Q: What does PET-MAD-S 1.6 (machine-learned potential) give for the indium gallium aluminum selenide InGaAl2Se6 (R3) (+2% uniaxial strain along [11-20], other dimensions held)?
A: The energy relative to the unstrained cell is 3.247 meV/atom and the uniaxial stress, positive in tension is 2.322 GPa.

Task: estimate the Stillinger-Weber (force field) result for Cd3S2Se (P3m1) (-3% biaxial strain in the (10-10) plane, other dimensions held).
Answer: energy relative to the unstrained cell 21.68 meV/atom and mean in-plane stress, positive in tension -4.737 GPa

Q: What does PBE give for CGePbSn (Pmm2)?
A: The density of states within about 0.2 eV of the Fermi level is 0.278 states/eV per atom and the mean Fermi velocity is 6.521 10⁵ m/s.

Task: estimate the HSE06 result for CdCl2-type Cl2Ni (+2% biaxial strain in the (0001) plane).
Answer: largest spin moment on one atom 1.644 μB
In experiments on unstrained Cl2Ni (R-3m), the ordered moment is 2.11 μB (for Ni).

Task: estimate the revPBE result for bcc W.
Answer: theoretical band gap 0.0 eV
As measured, it has a band gap of 0 eV (a metal, no gap).

Task: estimate the rev-vdW-DF2 result for CPbSnTe (R3m) (+3% uniaxial strain along [11-20]).
Answer: volume 25 Å³/atom

Q: What does PBEsol give for the W-Pt-Al compound WPt6Al6 (Cm) (-3% biaxial strain in the (001) plane) (remark: doubtful)?
A: The energy relative to the unstrained cell is 12.82 meV/atom and the mean in-plane stress, positive in tension is -1.003 GPa.

Task: estimate the PBE result for Pb2RuSnO6 (P4/mmm) (remark: doubtful).
Answer: density of states within about 0.2 eV of the Fermi level 0.343 states/eV per atom and largest spin moment on one atom 0.846 μB

Q: What does revPBE give for the sodium titanium arsenide NaTiAs (P4/nmm) (on the lattice of NaMnAs)?
A: The density of states within about 0.2 eV of the Fermi level is 0.898 states/eV per atom.

Q: What does PBE give for the scandium gallium oxide ScGaO3 (R3c)?
A: The volume is 11 Å³/atom.

Task: estimate the r2SCAN result for GeO2 (P6_3/mmc).
Answer: formation energy -1.7 eV/atom
As measured, GeO2 (phase not stated) has a formation enthalpy of -580 kJ/mol (298 K).

Task: estimate the r2SCAN result for AsCdClPb (P3m1).
Answer: density of states within about 0.2 eV of the Fermi level 0.208 states/eV per atom

Task: estimate the PBE+D3(BJ) result for the tungsten molybdenum sulfide WMo3S8 (Cm) (+1.5% uniaxial strain along [001]).
Answer: lattice constant a 24.02 Å, lattice constant b 3.144 Å, lattice constant c 5.546 Å, density 5.788 g/cm³, mean distance to the nearest neighbour 2.401 Å and shortest distance from S to its first shell of neighbours 2.399 Å

Q: What does PBE+D3(BJ) give for BiSb3Te6 (Cm)?
A: The volume is 31 Å³/atom.

Q: What does LDA give for the Ni-Sn-Bi compound Ni3Sn2Bi2 (C2/m) (-1% biaxial strain in the (010) plane) (remark: doubtful: the k-mesh, or the interpolation on it, may be too coarse)?
A: The density of states within about 0.2 eV of the Fermi level is 0.434 states/eV per atom.

Task: estimate the HSE06@PBE result for a 2D form of indium selenide InSe.
Answer: theoretical smallest direct gap 2.102 eV

Q: What does optB86b-vdW give for the indium silver selenide InAgSe (P4/mmm) (remark: doubtful)?
A: The density of states within about 0.2 eV of the Fermi level is 0.487 states/eV per atom and the mean Fermi velocity is 5.474 10⁵ m/s.

Q: What does HSE06@PBE give for Sb2Se3 (P6_1)?
A: The theoretical band gap is 1.3 eV.
In the lab, Sb2Se3 (Pnma) shows a band gap of 1.15 eV.

Q: What does PET-OMat-S (machine-learned potential) give for the cobalt silicide Co3Si2 (P-6m2)?
A: The volume is 12 Å³/atom.

Task: estimate the PET-MAD-S 1.6 (machine-learned potential) result for the Th-Ga compound Th2Ga (I4/mcm).
Answer: volume 27 Å³/atom
In the lab, it shows a volume of 27.75 Å³/atom (diffraction).

Q: What does PET-MAD-S 1.6+D3(BJ) (machine-learned potential) give for the gallium aluminum oxide Ga3AlO6 (Cm) (-1% uniaxial strain along [010])?
A: The volume is 10 Å³/atom.

Q: What does PBEsol give for a 2D form of BiSbSe2Te (+0.75% biaxial strain in its plane)?
A: The lowest optical phonon at the zone centre (negative if imaginary) is 47.06 cm⁻¹.

Q: What does PBE0@PBE give for the magnesium zinc oxide MgZnO2 (Pmm2)?
A: The theoretical band gap is 4.7 eV.
When Mg0.5Zn0.5O (alloy) is measured, the band gap is 4.5 eV (film, metastable solid solution).

Q: What does PET-OMat-S (machine-learned potential) give for ScAlN2 (Cm)?
A: The volume is 12 Å³/atom.

Q: What does PBE give for the lithium niobium cobalt oxide Li4NbCo3O8 (R-3m)?
A: The largest spin moment on one atom is 2.703 μB.

Q: What does HSE06@PBE give for pyrite-type MgTe2 (Pa-3) (-0.75% biaxial strain in the (111) plane)?
A: The theoretical smallest direct gap is 1.765 eV.

Q: What does r2SCAN give for ReSe9TeW (P3m1)?
A: The theoretical band gap is 0.0 eV.

Task: estimate the PBE result for the lanthanum oxide La2O3 (P6/mmm) (-2% biaxial strain in the (0001) plane).
Answer: volume 23 Å³/atom
Experimentally, unstrained La2O3 (Ia-3) has a volume of 18.62 Å³/atom (diffraction).

Q: What does PBE give for the cobalt selenide CoSe (P6_3/mmc)?
A: The volume is 15 Å³/atom.
Measurements on CoSe (P63/mmc) find a volume of 15.12 Å³/atom (diffraction).

Task: estimate the PBE+U+D3 result for AgCu3OS (R3m).
Answer: volume 17 Å³/atom

Task: estimate the PBE+D3(BJ) result for BaI2 (P-62m).
Answer: lowest optical phonon at the zone centre (negative if imaginary) 34.12 cm⁻¹, mean electronic relative permittivity 4.530, long-wavelength refractive index (mean over directions) 2.128 and birefringence (extraordinary less ordinary index) -0.036

Task: estimate the PBEsol result for the Nb-Ru-Co-Al compound NbRuCoAl (P4mm).
Answer: elastic constant C13 160.0 GPa, elastic constant C33 368.4 GPa, elastic constant C44 73.96 GPa, Poisson's ratio (Hill average) 0.338, longitudinal speed of sound in a polycrystal 6.140 km/s and transverse speed of sound in a polycrystal 3.038 km/s